Calculated properties

Ni2SeTe, sheet, -1.2% uniaxial strain along a shortest lattice vector by DFT-PBE (remark: doubtful) -> work function 4.91 eV
Ni2InSb (Pmn21) by PET-MAD-S 1.6 (machine-learned potential) -> volume per atom 16.1 Å3/atom
cubic Pb2TiSiO6 (Fm-3m) by DFT-PBEsol (remark: doubtful) -> me* 1.61 m_e
hexagonal zirconium monocarbide (P63mc), started as P63mc (form 1) by MACE-MPA-0 (machine-learned potential) -> ΔHf -0.32 eV per atom [experiment: ZrC (Fm-3m): formation enthalpy = -1.04 eV/atom]
rhombohedral PbZnSeTe (R3m) by DFT-PBEsol -> volume per atom 25.4 Å3/atom
SrBaHf2O6 (Fm-3m) by SCAN -> calculated direct gap Eg,dir 4.133 eV
cubic cesium hexafluorostannate(IV) (Fm-3m), at 5 GPa by DFT-PBEsol -> me* 0.70 m_e
rhombohedral HfNbCN (R3m) by DFT-PBEsol -> ΔHf -1.27 eV per atom
Ag4VAl3O8 (R-3m) by PBE+U -> ΔHf -2.04 eV per atom
face-centered cubic cobalt metal by DFT (r2SCAN) -> net magnetization 1.84 μB per atom [experiment: saturation moment per atom = 1.7 μB (fcc, bulk phase value)]
rock-salt PbTe (Fm-3m) by DFT-PBEsol -> calculated energy gap 0.76 eV [experiment: band gap = 0.32 eV (298 K)]
CrGa4 (C2/m), +1% biaxial strain in the (001) plane by PET-OMat-S (machine-learned potential) (remark: doubtful: it relaxed to a cell whose proportions differ from the given one's by over 8%) -> total energy per atom referenced to zero strain 1.566 meV per atom, average in-plane stress (tensile positive) 1.585 GPa
monoclinic SnCdGe2N4 (Cm) by DFT (LDA) -> volume per atom 13.3 Å3/atom
GaAsP2, sheet, -0.75% uniaxial strain along a shortest lattice vector by HSE06@PBE (remark: doubtful) -> ionization energy 5.92 eV
rhombohedral YGa2AlO6 (R3) by SevenNet-l3i5 (machine-learned potential) -> stiffness matrix element C44 63.65 GPa, Poisson's ratio νH in the Hill approximation 0.320, longitudinal wave velocity of the polycrystalline aggregate 6.848 km s⁻¹, polycrystalline shear wave velocity 3.523 km s⁻¹, Debye characteristic temperature from elastic data 530.7 K
monoclinic SbNbO4 (P21/c) by DFT-PBEsol -> static dielectric constant κ 37.0
hexagonal CaGa2 (P63/mmc), at 0.5 GPa by DFT-PBEsol -> DOS within ~0.2 eV of EF 0.124 states/eV per atom
PbZrO3 (P4mm) by PET-OMAD-S (machine-learned potential) -> softest optical mode frequency at q = 0 (negative if unstable) -58.85 1/cm
orthorhombic ZrHfO4 (Pmmn), on the lattice of ZrTiO4 by DFT (r2SCAN) (remark: doubtful) -> direction-averaged hole mass mh (harmonic mean) 1.129 m_e
2H-WSe2 (P63/mmc), +1.5% biaxial strain in the (0001) plane, other dimensions held by DFT-PBE -> me* 0.54 m_e
triclinic copper(II) tungstate (P-1) by DFT-PBE -> lattice parameter a 4.853 Å, cell length b 4.940 Å, c-axis length 6.057 Å, density 7.260 g/cm^3, average nearest-neighbor distance 1.869 Å, minimum first-shell coordination distance d_min of Cu 1.938 Å [experiment: a = 4.709, b = 5.845, c = 4.884 Å (triclinic cuproscheelite, powder x-ray diffraction, on the paper's own axes), density = 7.79 g/cm³ (distorted wolframite, single crystal, X-ray density, X-ray diffraction)]
rutile hafnium dioxide, -1.5% biaxial strain in the (001) plane by DFT-PBE -> total energy per atom referenced to zero strain 6.725 meV per atom, average in-plane stress (tensile positive) -5.549 GPa
tetragonal Pb2HfTiO6 (P4mm), -0.75% biaxial strain in the (100) plane by PBEsol+U -> me* 0.31 m_e
trigonal PbZnS2 (P3m1) by r2SCAN+rVV10 -> direction-averaged hole mass mh (harmonic mean) 0.575 m_e